Crystal & Space group & Case & measured & Functional & Remark & Result \\
\hline
Ag₂SiSeTe₂ & Cmc2₁, no. 36 & - & - & DFT-PBEsol & - & elastic Debye temperature 177.4 K \\
Ti2WNi & Fm-3m & +0.5% uniaxial strain along [001] & - & EAM (force field) & - & volume 15.8 Å³/atom \\
RuCo5 & P-62m & - & - & DFT-r2SCAN & doubtful; without LO-TO splitting & highest zone-center phonon 252 cm-1 \\
Ti4AuGaC2 & P-6m2 & - & - & MS2 & - & volume 13.6 Å³/atom \\
Ga4Sn2TeS & I-4 & - & - & PET-MAD-S 1.6 (machine-learned potential) & - & shear modulus (Hill average) 22.21 GPa; Young's modulus (Hill average) 56.62 GPa; highest zone-centre vibration of the computed cell 238.7 cm⁻¹; energy of mixing from Ga2SnTe and Ga2SnS in the I-42d structure 13.08 meV/atom; Poisson's ratio (Hill average) 0.275; longitudinal speed of sound in a polycrystal 3.753 km/s \\
ordered Ga₀.₇₅Al₀.₂₅N & R3m, no. 160 & under uniaxial strain of -0.8% in the [112̄0] direction & - & DFT-HSE06 & - & lattice constant a 3.158 Å; lattice constant c 30.97 Å; density 5.472 g/cm³; mean distance to the nearest neighbour 1.919 Å; shortest distance from Ga to its first shell of neighbours 1.933 Å; longest distance from Ga to its first shell of neighbours 1.958 Å \\
A15 V₃Sb & Pm3̄n, no. 223 & - & volume 15.07 Å³/atom (diffraction) & SevenNet-0 (machine-learned potential) & - & volume 15.0 Å³/atom \\
PbCd3S4 & Cm & +3% biaxial strain in the (100) plane & - & DFT-HSE06 & without LO-TO splitting & highest zone-center phonon 291 cm-1 \\
K5RbOTe2 & I4mm & - & - & DFT-r2SCAN & - & electron effective mass 0.33 m_e \\
AsCu₃ & Pm3̄m, no. 221 & at 3 GPa & - & DFT (LDA) & - & lowest optical phonon at the zone centre (negative if imaginary) 130.1 cm⁻¹ \\
Ga3Al5N8 & P3m1 & - & - & MS-PBEl & - & calculated smallest direct gap 3.236 eV \\
Mo₂S₂SeTe & Cm, no. 8 & ε_biax = -1% in the (100) plane & - & HSEsol & - & calculated band gap 1.14 eV \\
WRuAl₂ intermetallic & Ama2, no. 40 & - & - & r2SCAN+D3(BJ)-ATM & doubtful & density of states within about 0.2 eV of the Fermi level 0.513 states/eV per atom \\
TaSi₂C₃ & Imm2, no. 44 & - & - & PET-OMat-S (machine-learned potential) & - & lowest optical phonon at the zone centre (negative if imaginary) 158.8 cm⁻¹ \\
Ta₂W₂Ti intermetallic & I4mm, no. 107 & - & - & r2SCAN+rVV10 & - & volume 16.7 Å³/atom \\
LaYCo intermetallic & Immm, no. 71 & under uniaxial strain of +1.6% in the [100] direction & - & optB88-vdW & - & density of states within about 0.2 eV of the Fermi level 0.971 states/eV per atom \\